DFT results

According to SevenNet-0 (machine-learned potential), Ca5N2SeS (space group Cm) has a V/N of 21.8 Å³ per atom.
According to DFT-r2SCAN, Mg6ZnIn2 (space group P-62m, No. 189) has a V/N of 21.4 Å³ per atom.
According to DFT-r2SCAN, Pd2InGa (space group P4/mmm, No. 123) has a V/N of 16.0 Å³ per atom.
At the DFT-r2SCAN level, Sc4Cu3AgO8 (space group R-3m) shows a V/N of 13.1 Å³ per atom.
According to MACE-MPA-0 (machine-learned potential), SnGeSeTe (space group Cc, No. 9) has a V/N of 28.9 Å³ per atom.
At the DFT-PBEsol level, Sr2Ni2SnSi3 (space group Cm) shows a V/N of 19.2 Å³ per atom.
According to DFT-r2SCAN, Ni2Cu2Al3 (space group R3m, No. 160) has a V/N of 12.7 Å³ per atom.
At the rev-vdW-DF2 level, InGa3S4 (space group Cm, No. 8) shows a V/N of 22.8 Å³ per atom.
According to DFT-PBEsol, VTaC2 (space group C2/m, No. 12) has a V/N of 9.9 Å³ per atom.
At the HSEsol level, Hf3InP (space group Cmcm) shows a V/N of 20.3 Å³ per atom.
According to PET-OMAD-S (machine-learned potential), Cu4Si (space group I4/m) has a V/N of 11.5 Å³ per atom.
According to PET-MAD-S 1.6 (machine-learned potential), Mg3ZnS3Te (space group Pm, No. 6) has a V/N of 24.2 Å³ per atom.
At the DFT-HSE06 level, Zr2VGe6 (space group C222) shows a V/N of 16.7 Å³ per atom.
At the PET-OMAD-S+D3(BJ) (machine-learned potential) level, Ca2In2S5 (space group P-3m1, No. 164) shows a V/N of 23.6 Å³ per atom.
According to PET-MAD-S 1.6 (machine-learned potential), Mg4N2HF (space group Imma, No. 74) has a V/N of 11.0 Å³ per atom.
According to SevenNet-0 (machine-learned potential), Cs2MnSnTe4 (space group Fddd, No. 70) has a V/N of 44.7 Å³ per atom. Measurements on it find a volume of 41.67 Å³/atom (diffraction).
According to DFT-HSE06, LuScGe2 (space group Pm, No. 6) has a V/N of 20.2 Å³ per atom.
According to DFT-PBEsol, Ba2Lu2CuAgS6 (space group Amm2) has a V/N of 22.3 Å³ per atom.
At the rev-vdW-DF2 level, TaSeS (space group Pm, No. 6) shows a V/N of 20.5 Å³ per atom.
According to PET-OMat-S (machine-learned potential), YFe6Si6 (space group P6/mmm, No. 191) has a V/N of 12.7 Å³ per atom.
According to MACE-MPA-0 (machine-learned potential), kullerudite (nickel diselenide) has a V/N of 18.1 Å³ per atom. In experiments on NiSe2 (Pa-3), the volume is 17.67 Å³/atom (diffraction).
At the SevenNet-l3i5 (machine-learned potential) level, SrPtIn2 (space group P21/m, No. 11) shows a V/N of 25.3 Å³ per atom.
According to DFT-PBEsol, SnGe6SeS4Te2 (space group Imm2, No. 44) has a V/N of 22.8 Å³ per atom.
At the DFT-r2SCAN level, ZrMo2B4 (space group Immm, No. 71) shows a V/N of 10.3 Å³ per atom.